Relaxed structures from a DFT study of rutile GeO2 (P42/mnm) with Ti on 4.17% of the Ge sites (1.5×10²¹ cm⁻³); periodic array of neutral dopants, at the undoped r2SCAN lattice

They can include metastable forms, forms that only their symmetry keeps from distorting, and reference structures, such as a clean host or a free molecule. Many lattices were held, and may come from another functional.

A doped cell (23 Ge, 48 O and 1 Ti atoms), relaxed in r2SCAN on the undoped crystal's lattice:
72
Lattice="0 8.8233 0 -8.8233 0 0 4.4117 4.4117 8.6103" pbc="T T T"
Ti -0.001 0 0
O -3.059 1.345 0.001
O -7.444 1.379 0.001
O -5.744 3.077 0.001
O -1.348 3.055 0.001
Ge -4.413 4.409 0.001
Ge -0.001 4.409 0.001
O -3.081 5.741 0.001
O -7.478 5.763 0.001
O -1.383 7.44 0.001
O -5.767 7.474 0.001
Ge -4.413 8.821 0.001
O -5.268 0.856 1.436
Ge -6.604 2.218 1.437
Ge -2.215 2.211 1.444
O -7.966 3.554 1.436
O -3.557 3.552 1.438
O -5.27 5.265 1.438
O -0.86 5.264 1.436
Ge -6.612 6.608 1.443
Ge -2.221 6.601 1.437
O -3.558 7.962 1.436
O -0.875 0.871 1.481
O -7.951 7.948 1.48
O -5.759 3.063 2.873
O -1.356 3.071 2.876
Ge -4.413 4.409 2.868
Ge -0.001 4.409 2.872
O 1.353 5.748 2.876
O -3.067 5.756 2.873
O -5.752 7.466 2.876
O -1.352 7.47 2.868
Ge -4.413 8.821 2.872
Ge -0.001 8.821 2.889
O -3.074 10.175 2.876
O 1.35 10.172 2.868
O -3.556 3.552 4.298
O 0.857 3.551 4.306
O -5.27 5.266 4.298
O -0.859 5.267 4.306
Ge -2.207 6.615 4.306
Ge 2.205 6.615 4.306
O -3.555 7.963 4.306
O 0.856 7.964 4.314
O -5.271 9.679 4.306
O -0.858 9.678 4.314
Ge -2.207 11.027 4.306
Ge 2.205 11.027 4.306
O -5.764 3.058 5.743
O -1.34 3.055 5.736
Ge -4.413 4.409 5.723
Ge -0.001 4.409 5.74
O -3.062 5.76 5.744
O 1.338 5.764 5.736
O -5.767 7.482 5.736
O -1.347 7.475 5.739
Ge -4.413 8.821 5.739
Ge -0.001 8.821 5.744
O -3.059 10.16 5.736
O 1.345 10.167 5.739
O 3.537 5.283 7.131
O -3.54 12.36 7.131
O -0.857 5.268 7.176
Ge -2.193 6.629 7.175
Ge 2.197 6.622 7.168
O -3.554 7.965 7.176
O 0.855 7.964 7.174
O -0.858 9.677 7.174
O 3.552 9.676 7.176
Ge -2.2 11.02 7.169
Ge 2.191 11.013 7.175
O 0.854 12.374 7.176
